First-principles data

RuPb2 (I4/mcm), under 4.5 GPa pressure / PBEsol+DMFT / maximum dynamically screened moment of a d shell in the paramagnetic state: 0.192 μB / highest instantaneous on-site magnetic moment of the d electrons: 1.485 μB / quasiparticle mass enhancement factor m*/mb: 1.201
AuBeAs (P63mc) / AM05 / DOS within ~0.2 eV of EF: 0.083 states/eV per atom
V2WMo (Fm-3m) / DFT (LDA) / lowest zone-center optical phonon frequency (negative if imaginary): 198.6 cm^-1
TiW3CN3 (Pmm2) / DFT (PBEsol) / Debye temperature (elastic): 664.7 K
ScZrSi4 (F-43m) / r2SCAN-L / average volume per atom: 15.2 Å³ per atom
Ga2In3As3Sb2 (Imm2) / PET-MAD-S 1.6 (machine-learned potential) / compression modulus: 52 GPa
antiperovskite Sr3SnO (Pm-3m), ε_[001] = +0.8%, uniaxial / optPBE-vdW / lowest zone-center optical phonon frequency (negative if imaginary): 79.74 cm^-1
B2NP (Pmc2_1) / hybrid DFT (HSE06) / computed VBM–CBM gap: 1.96 eV
Ti2Ni2GeSi (P4mm) / MACE-MPA-0 (machine-learned potential) / c44: 70.41 GPa / Poisson's ratio (Voigt–Reuss–Hill average): 0.315 / speed of sound (longitudinal, polycrystalline): 6.232 km/s / aggregate shear-wave velocity VS: 3.240 km/s / Debye temperature (elastic): 449.9 K
Cu2HgO3 (R-3m) / DFT (r2SCAN) / computed VBM–CBM gap: 0.00 eV
Ag2AuTlTiO4 (P-42m) / mBEEF / ΔEf: -1.02 eV/atom
CuAu-ordered CuAlSe2 (P-4m2) / DFT (PBEsol) / average volume per atom: 21.3 Å³ per atom; vs measured: CuAlSe2 (I-42d): volume 21.54 Å³/atom (diffraction)